Simulation summary

r²SCAN+U predicts that FeReF6 [P-1] has a magnetization M of 0.12 μ_B/atom.
hybrid DFT (HSE06) predicts that the cesium sodium actinium iodide Cs2NaAcI6 [R-3, no. 148] has a computed minimum direct energy gap of 4.76 eV.
r²SCAN+U gives NaCoMn2O6 [P1] a largest site-resolved magnetic moment of 2.66 μ_B, a magnetisation μ0M of 0.59 T and an energetic preference for ferromagnetism over the lowest-lying alternative ordering of 0.0 meV per magnetic atom.
r²SCAN+D4 predicts that SbBrF2 [P21, no. 4] has an atomic volume of 21.1 A^3/atom.
r²SCAN+rVV10 gives the thallium silver telluride TlAgTe [Pnma, no. 62] a shear modulus of 12 GPa and a modulus of elasticity of 33 GPa.
hybrid DFT (HSE06) predicts that LuInSe2 [R-3m] has a magnetization M of 0.00 μ_B/atom.
DFT (r2SCAN) predicts that the La-Pt-Be compound LaPt2Be2 [I4/mmm, no. 139] has a density of 10.84 g cm⁻³, an energy relative to the most stable decomposition products of 78 meV/atom, an atomization energy per atom of 5.43 eV atom⁻¹ and a N(EF) of 0.45 per eV per atom.
DFT (r2SCAN) predicts that CeMgGa [P-62m] has an atomic volume of 24.8 A^3/atom. Experimentally, CeMgGa (P-62m) has a volume of 24.79 Å³/atom (diffraction).
DFT (r2SCAN) predicts that the U-Rh-Ga compound URhGa2 [Cmcm, no. 63] (remark: the magnetic order is undecided) has a magnetization M of 0.00 μ_B/atom.
DFT (r2SCAN) gives the iron vanadium silicide Fe2VSi [Fm-3m, no. 225] (spin polarization neglected) a computed band gap of 0.00 eV.
r²SCAN+U gives CoMnRh2O6 [R3] a shear modulus of 83 GPa and a modulus of elasticity of 218 GPa.
DFT (r2SCAN) predicts that SrCaAu2Si2 [P-6m2] has an atomic volume of 21.7 A^3/atom.
DFT (r2SCAN) predicts that the ytterbium chromium arsenide YbCrAs [P4/nmm, no. 129] has a magnetization M of 0.00 μ_B/atom.
r²SCAN+rVV10 predicts that Cs3Au3SbP [R3m] has a density of 6.99 g cm⁻³, an energy relative to the most stable decomposition products of 5 meV/atom and an atomization energy per atom of 3.09 eV atom⁻¹.
r²SCAN+rVV10 gives Zn3PCl3 [Pm, no. 6] a heat of formation of -1.00 eV atom⁻¹.
DFT (r2SCAN) gives TiPt2Be [P63/mmc] a magnetization M of 0.00 μ_B/atom.
hybrid DFT (HSE06) gives the zinc manganese sulfide ZnMnS2 [Pmc21, no. 26] a computed band gap of 3.60 eV.
DFT (r2SCAN) predicts that KPF6 [R-3] has an atomic volume of 12.9 A^3/atom. When KPF6 (Pa-3) is measured, the volume is 14.32 Å³/atom (diffraction).
r²SCAN+rVV10 gives Pb(OH)Cl [C2/m, no. 12] an atomic volume of 17.3 A^3/atom. As measured, Pb(OH)Cl (C2/m) has a volume of 17.49 Å³/atom (diffraction).
r²SCAN+U predicts that the manganese tin fluoride Mn2SnF12 [R-3, no. 148] has an atomic volume of 13.2 A^3/atom.
hybrid DFT (HSE06) predicts that TlC4O2F2 [P-1, no. 2] has a computed minimum direct energy gap of 3.74 eV.
hybrid DFT (HSE06) predicts that glaserite-type Rb3Lu(PO4)2 has a heat of formation of -2.66 eV atom⁻¹.
DFT (r2SCAN) gives half-Heusler ZrPtPb an atomic volume of 22.5 A^3/atom.
DFT (r2SCAN) predicts that the lanthanum cobalt silicide La6CoSi3 [C2/m, no. 12] has a density of 5.84 g cm⁻³, an energy relative to the most stable decomposition products of 51 meV/atom, an atomization energy per atom of 4.73 eV atom⁻¹ and a N(EF) of 0.63 per eV per atom.
hybrid DFT (HSE06) gives Be2SeS [I-42d, no. 122] a computed band gap of 3.67 eV.
DFT (r2SCAN) predicts that the cerium cobalt phosphide Ce2Co5P3 [P-4m2, no. 115] has an atomic volume of 14.3 A^3/atom.
hybrid DFT (HSE06) predicts that NaLu(SO4)2 [P21/m, no. 11] has a computed band gap of 7.81 eV.
r²SCAN+rVV10 predicts that Li2MnCl4 [C2/m] has a density of 2.59 g cm⁻³ and an atomization energy per atom of 3.61 eV atom⁻¹.
the filling of voids (a learned potential's choice of filling) gives the lithium titanium vanadium oxide LiTi2V2O6 [C2, no. 5] (element: Li) an incorporated Li content x (atoms/f.u.) of 1.
DFT (r2SCAN) predicts that the lutetium osmium iridium boride Lu5Os3Ir8B2 [P-6m2, no. 187] has an atomic volume of 16.0 A^3/atom.
hybrid DFT (HSE06) gives the lithium silver lutetium telluride LiAgLu2Te4 [R3m, no. 160] an atomic volume of 29.7 A^3/atom.
r²SCAN+rVV10 predicts that the rubidium copper cobalt chloride Rb2CuCoCl6 [I4/mmm, no. 139] has a largest site-resolved magnetic moment of 2.42 μ_B and a magnetisation μ0M of 0.00 T.